tetragonal Mo6NbTi (space group P4/mmm); DFT-r2SCAN; cell length a: 4.480 Å; lattice parameter c: 6.335 Å; calculated density: 9.357 g/cm^3; mean nearest-neighbor separation: 2.742 Å; shortest bond length from Mo to its first coordination sphere: 2.741 Å; maximum first-shell Mo–neighbour separation r_max: 2.746 Å
AgCu3 (space group P4/nmm); DFT-r2SCAN; cell length a: 2.760 Å; lattice parameter c: 13.62 Å; calculated density: 9.557 g/cm^3; mean nearest-neighbor separation: 2.538 Å
orthorhombic C2CuN3 (space group Pnma), at 12 GPa; DFT-r2SCAN; cell length a: 15.15 Å; unit-cell edge length b: 3.011 Å; lattice parameter c: 5.189 Å; calculated density: 3.637 g/cm^3; mean nearest-neighbor separation: 1.299 Å; shortest bond length from C to its first coordination sphere: 1.168 Å
ZrTe5 (space group Cmcm), -0.75% uniaxial strain along [001]; r2SCAN+D3(BJ); cell length a: 4.023 Å; unit-cell edge length b: 14.76 Å; lattice parameter c: 13.57 Å; calculated density: 6.009 g/cm^3; mean nearest-neighbor separation: 2.886 Å; shortest bond length from Zr to its first coordination sphere: 2.963 Å [lab value: ZrTe5 (orthorhombic Cmcm): a = 3.98, b = 14.5, c = 13.72 Å (earlier experimental structure determination, on the paper's own axes); unstrained ZrTe5 (Cmcm): density 6.102 g/cm³ (X-ray lattice constants)]
monoclinic AgAuSr (space group C2/m); DFT-PBEsol; cell length a: 10.96 Å; unit-cell edge length b: 4.733 Å; lattice parameter c: 7.490 Å; calculated density: 9.023 g/cm^3; mean nearest-neighbor separation: 2.915 Å; ∠(a, c) of the conventional cell: 132.0 deg
tetradymite-type Bi2Te2Se (space group R-3m); HSE06+D3; cell length a: 4.290 Å; lattice parameter c: 30.66 Å; calculated density: 7.668 g/cm^3; mean nearest-neighbor separation: 3.040 Å; shortest bond length from Se to its first coordination sphere: 3.088 Å; maximum first-shell Se–neighbour separation r_max: 3.088 Å [lab value: a = 4.298 Å (tetradymite type), density 8.08 g/cm³ (kawazulite, calculated from X-ray cell)]
rhombohedral AlGa4P5 (space group R3m), +0.8% equibiaxial strain in (0001); DFT-r2SCAN; cell length a: 3.885 Å; lattice parameter c: 47.08 Å; calculated density: 3.731 g/cm^3; mean nearest-neighbor separation: 2.363 Å; shortest bond length from Al to its first coordination sphere: 2.366 Å; maximum first-shell Al–neighbour separation r_max: 2.372 Å
monoclinic KO8S2V (space group C2/m); DFT-r2SCAN; cell length a: 8.200 Å; unit-cell edge length b: 5.160 Å; lattice parameter c: 7.809 Å; calculated density: 2.844 g/cm^3; mean nearest-neighbor separation: 1.625 Å; ∠(a, c) of the conventional cell: 94.29 deg
elpasolite Cs2NaYBr6 (space group Fm-3m); DFT-PBEsol; cell length a: 11.22 Å; calculated density: 4.029 g/cm^3; mean nearest-neighbor separation: 3.006 Å; shortest bond length from Cs to its first coordination sphere: 3.968 Å; maximum first-shell Cs–neighbour separation r_max: 3.968 Å [lab value: a = 11.301 Å (elpasolite (cubic K2NaAlF6 type), powder X-ray diffraction); Cs2NaYBr6 (Fm-3m): density 3.9 g/cm³ (Ce-doped)]
orthorhombic AgCu4Ga2LiS8 (space group Amm2); DFT-r2SCAN; cell length a: 7.636 Å; unit-cell edge length b: 7.657 Å; lattice parameter c: 10.33 Å; calculated density: 4.204 g/cm^3; mean nearest-neighbor separation: 2.282 Å; shortest bond length from Ga to its first coordination sphere: 2.262 Å
Nb2SSeTe2 (space group P3m1), +0.5% biaxial strain in the (0001) plane; r2SCAN+rVV10; cell length a: 3.566 Å; lattice parameter c: 26.70 Å; calculated density: 6.237 g/cm^3; mean nearest-neighbor separation: 2.630 Å; shortest bond length from Se to its first coordination sphere: 2.591 Å; maximum first-shell Se–neighbour separation r_max: 2.591 Å
monoclinic C10H10O2S2 (space group C2/c), +1.5% equibiaxial strain in (010); HSE06+D3; cell length a: 22.64 Å; unit-cell edge length b: 5.239 Å; lattice parameter c: 9.279 Å; calculated density: 1.462 g/cm^3; mean nearest-neighbor separation: 1.180 Å; shortest bond length from O to its first coordination sphere: 1.354 Å [lab value: C10H10O2S2 (C2/c): a = 22.175, b = 5.392, c = 9.083 Å (single crystal, 153 K, single-crystal X-ray diffraction, on the paper's own axes)]
LuTaO4 (space group Cmc21), +2% uniaxial strain along [001]; DFT-r2SCAN; cell length a: 3.805 Å; unit-cell edge length b: 15.23 Å; lattice parameter c: 5.467 Å; calculated density: 8.802 g/cm^3; mean nearest-neighbor separation: 1.998 Å; shortest bond length from Ta to its first coordination sphere: 1.862 Å [lab value: unstrained LuTaO4 (phase not stated): density 9.75 g/cm³]
hexagonal AsC2Hf4S (space group P-6m2); DFT-r2SCAN; cell length a: 3.401 Å; lattice parameter c: 12.19 Å; calculated density: 11.49 g/cm^3; mean nearest-neighbor separation: 2.399 Å; shortest bond length from C to its first coordination sphere: 2.293 Å; maximum first-shell C–neighbour separation r_max: 2.319 Å
monoclinic O9Pb3SnTi2 (space group Cm), -1.5% axial strain in the [001] direction; DFT-r2SCAN; cell length a: 10.00 Å; unit-cell edge length b: 5.653 Å; lattice parameter c: 6.838 Å; calculated density: 8.420 g/cm^3; mean nearest-neighbor separation: 2.033 Å; shortest bond length from Sn to its first coordination sphere: 2.003 Å
hexagonal CuLa3Se7Sn (space group P6_3); DFT-r2SCAN; cell length a: 10.77 Å; lattice parameter c: 6.368 Å; calculated density: 5.982 g/cm^3; mean nearest-neighbor separation: 2.585 Å [lab value: a = 10.721, c = 6.277 Å (hexagonal), density 6.1208 g/cm³ (hexagonal, calculated from X-ray cell)]
monoclinic HgN3 (space group P2_1/c); r2SCAN+D3(BJ); cell length a: 3.515 Å; unit-cell edge length b: 12.54 Å; lattice parameter c: 6.239 Å; calculated density: 6.252 g/cm^3; mean nearest-neighbor separation: 1.427 Å; ∠(a, c) of the conventional cell: 110.4 deg [lab value: a = 3.579 Å (diffraction, on the paper's own axes)]
orthorhombic Ba3Pd2Zn2 (space group Immm); DFT-r2SCAN; cell length a: 4.467 Å; unit-cell edge length b: 4.641 Å; lattice parameter c: 20.29 Å; calculated density: 5.967 g/cm^3; mean nearest-neighbor separation: 2.942 Å
tetragonal InSb2Zn2 (space group I4/mmm); DFT-r2SCAN; cell length a: 4.041 Å; lattice parameter c: 15.51 Å; calculated density: 6.412 g/cm^3; mean nearest-neighbor separation: 2.883 Å
orthorhombic Ir2O8RuW (space group Cmm2), +1% axial strain in the [100] direction; DFT-r2SCAN; cell length a: 6.520 Å; unit-cell edge length b: 6.578 Å; lattice parameter c: 6.156 Å; calculated density: 10.03 g/cm^3; mean nearest-neighbor separation: 1.955 Å; shortest bond length from Ru to its first coordination sphere: 1.964 Å
orthorhombic B2Ni3Pd (space group Fmm2), -1% axial strain in the [100] direction; DFT-r2SCAN; cell length a: 4.347 Å; unit-cell edge length b: 7.225 Å; lattice parameter c: 7.151 Å; calculated density: 8.994 g/cm^3; mean nearest-neighbor separation: 2.143 Å; shortest bond length from Ni to its first coordination sphere: 2.121 Å
monoclinic H4Pb (space group C2/c), at 2 GPa; r2SCAN+D3(BJ); cell length a: 8.456 Å; unit-cell edge length b: 4.132 Å; lattice parameter c: 8.069 Å; calculated density: 5.669 g/cm^3; mean nearest-neighbor separation: 1.753 Å
TiZrO4 (space group C2/m), +3% uniaxial strain along [001]; DFT-r2SCAN; cell length a: 12.63 Å; unit-cell edge length b: 3.843 Å; lattice parameter c: 7.021 Å; calculated density: 4.166 g/cm^3; mean nearest-neighbor separation: 1.916 Å; shortest bond length from Ti to its first coordination sphere: 1.837 Å [lab value: unstrained TiZrO4 (orthorhombic, Pbcn): density 5.15 g/cm³ (theoretical density from unit cell)]
tetragonal Hg2Mg3Se5 (space group I-4m2), +0.75% equibiaxial strain in (001); DFT-HSE06; cell length a: 4.318 Å; lattice parameter c: 29.68 Å; calculated density: 5.216 g/cm^3; mean nearest-neighbor separation: 2.610 Å; shortest bond length from Se to its first coordination sphere: 2.580 Å; maximum first-shell Se–neighbour separation r_max: 2.673 Å